DFT results

Crystal & Symmetry & Case & Functional & Remark & Result & experimental value \\
\hline
TiSiC$_{2}$ & P-4m2, tetragonal & ε_[100] = +0.8%, uniaxial & DFT (PBEsol) & - & volume per atom 11.7 Å3/atom & - \\
Ga$_{2}$Al$_{3}$PBi$_{4}$ & R3m, rhombohedral & - & SevenNet-0 (machine-learned potential) & - & volume per atom 30.4 Å3/atom & - \\
SrRu$_{2}$O$_{6}$ & P-31m, trigonal & -1.6% biaxial strain parallel to (10-10) & r2SCAN meta-GGA & - & c-axis length 5.026 Å; ρ 5.332 g/cm3; nearest-neighbor distance averaged over all atoms 1.985 Å; shortest O–X distance (X in the first shell) 1.918 Å; longest O–neighbour distance in the first coordination sphere 1.932 Å; lattice strain perpendicular to the (10-10) planes 1.479 % & unstrained SrRu2O6 (P-31m): a = 5.201, c = 5.23 Å (293 K, X-ray powder diffraction) \\
GePbN2O & Cm & - & HSE06 hybrid DFT & - & theoretical E$_{gap}$ 1.94 eV & - \\
Cd$_{4}$ZnHgSe$_{6}$ & P1, triclinic & - & DFT (PBEsol) & doubtful: the gap is so narrow that the bands may be inverted & hole conductivity effective mass (directional harmonic mean) 0.086 m0 & - \\
ordered BeSe$_{0.25}$Te$_{0.75}$ & P-4m2, tetragonal & - & GFN1-xTB (tight binding) & - & incompressibility 86 GPa & - \\
CaScSe$_{2}$ & R-3m, rhombohedral & - & SevenNet-l3i5 (machine-learned potential) & - & incompressibility 65 GPa & - \\
Cd$_{5}$HgS$_{2}$Te$_{4}$ & P3m1, trigonal & - & HSE06 hybrid DFT & - & theoretical E$_{gap}$ 0.74 eV & - \\